DFT results

r2SCAN predicts that Ba3LaIrO6 [R-3c] has a wavenumber ν̃ of the most intense IR line of 423 cm⁻¹, an integrated intensity of the strongest infrared absorption band of 2172 km/mol, a combined IR intensity of all vibrational modes of 7045 km/mol and a highest infrared-active longitudinal optical mode frequency of 533 cm⁻¹. r2SCAN+U gives AgMnPdO4 [Imma] an Ag RMS displacement per axis at 298 K of 0.107 Å, a Mn RMS displacement per axis at 298 K of 0.079 Å, a Pd RMS displacement per axis at 298 K of 0.069 Å and an O RMS displacement per axis at 298 K of 0.086 Å. r2SCAN+U predicts that CaCrP2O7 [P-1] has a magnetization M of 0.4 μB per atom. r2SCAN gives melilite-type Dy2Be2GeO7 a Froehlich coupling parameter of the electron polaron of 2.07, a binding energy of the electron polaron of 140 meV, a polaron effective mass m*_p (electron) of 0.73 mₑ and a mean energy of the longitudinal polar phonons of 66 meV. HSE06 + spin-orbit coupling predicts that electron carriers in AgCoS2 [R-3m] has a maximum PF/τ at 300 K of 19 ×10¹⁰ W/(m K² s), a maximum PF/τ at 600 K of 71 ×10¹⁰ W/(m K² s) and a maximum PF/τ at 900 K of 130 ×10¹⁰ W/(m K² s). r2SCAN+U gives Mg2ScWO6 [P1] a mean vibrational wavenumber of the Mg sublattice of 322 cm⁻¹, a mean vibrational wavenumber of the Sc sublattice of 288 cm⁻¹, a mean vibrational wavenumber of the W sublattice of 184 cm⁻¹ and a mean vibrational wavenumber of the O sublattice of 446 cm⁻¹. r2SCAN+U gives NdMnO3 [Pnma] (remark: without LO-TO splitting) an ω_max(Γ) of 601 cm⁻¹. Experimentally, it has a highest zone-centre phonon of 606.2 cm⁻¹ (polarized micro-Raman at room temperature). r2SCAN+U+rVV10 gives HfVBr6 [P-31m] (at T = 600 K) a median phonon mean free path for heat conduction of 13 nm, a thermal-conductivity-weighted median phonon group velocity of 2.5 km/s and a median phonon lifetime (heat-carrying modes) of 4.8 ps. r2SCAN+rVV10 gives Ba2OI2 [Ibam] a maximum phonon frequency of 399 cm⁻¹, a mean vibrational frequency of 123 cm⁻¹, a Debye temperature from the mean phonon frequency of 236 K, a max. phononic bandgap width of 85 cm⁻¹, a zero-point vibrational energy of 22.9 meV/atom and a constant-volume specific heat (Cv, 298 K) of 0.219 J/g·K. r2SCAN predicts that ordered In0.5Al0.5P [P-4m2] has a Raman shift Δν̃ of the most intense peak of 340 cm⁻¹, a Raman peak area percent (strongest line) of 43, a scattering efficiency of the strongest Raman line of 920 ×10⁻⁹ per cm per sr, a combined scattering efficiency of all Raman-active modes of 2100 ×10⁻⁹ per cm per sr and an average electronic permittivity ε_el of 8.34. r2SCAN and r2SCAN+rVV10 gives ordered Cd0.25Zn0.75Se [P-4m2] a static dielectric constant of 10. r2SCAN+U gives SrNi3(CO3)4 [R32] (at T = 600 K) a lattice thermal conductivity of 1.5 W/(m·K), a κ_L (isotopically pure) of 1.5 W/(m·K), a phonon thermal conductivity κ_ph in grains of size 100 nm of 1.5 W/(m·K), a phonon thermal diffusivity of 0.46 mm²/s, a heat capacity at constant volume (C_v) of 3.33 MJ/(m³ K) and a heat-capacity-weighted anharmonic phonon linewidth as a percentage of frequency of 5.8. r2SCAN predicts that Hf2NbC3 [P-3m1] has a dω_max/dP of 2.9 cm-1/GPa, a −∂ln ν/∂ln V for the topmost phonon mode of 1.20, a minimum mode Grüneisen parameter for frequencies at or above 50 cm-1 of 1.16 and a bulk modulus of elasticity of 268 GPa. r2SCAN+rVV10 predicts that ordered Mg0.5Zn0.5Se [Pna21] has an energy above the convex hull of 24 meV/atom, a cohesion energy of 3.35 eV per atom and a crystal density of 4.24 g cm⁻³. r2SCAN+rVV10 predicts that P2Se [P21/m] (at T = 300 K) has a phonon thermal conductivity along the a axis of 4.8 W/(m·K), a lattice contribution to the b-axis thermal conductivity of 22 W/(m·K) and a lattice thermal conductivity κ_l in the c direction of 1.8 W/(m·K). r2SCAN gives ordered CaSe0.5S0.5 [P4/mmm] (at T = 300 K) a lattice thermal conductivity of 13 W/(m·K), a κ_L (isotopically pure) of 13 W/(m·K), a phonon thermal conductivity κ_ph in grains of size 100 nm of 7.5 W/(m·K), a phonon thermal diffusivity of 7.9 mm²/s, a heat capacity at constant volume (C_v) of 1.58 MJ/(m³ K) and a heat-capacity-weighted anharmonic phonon linewidth as a percentage of frequency of 0.98.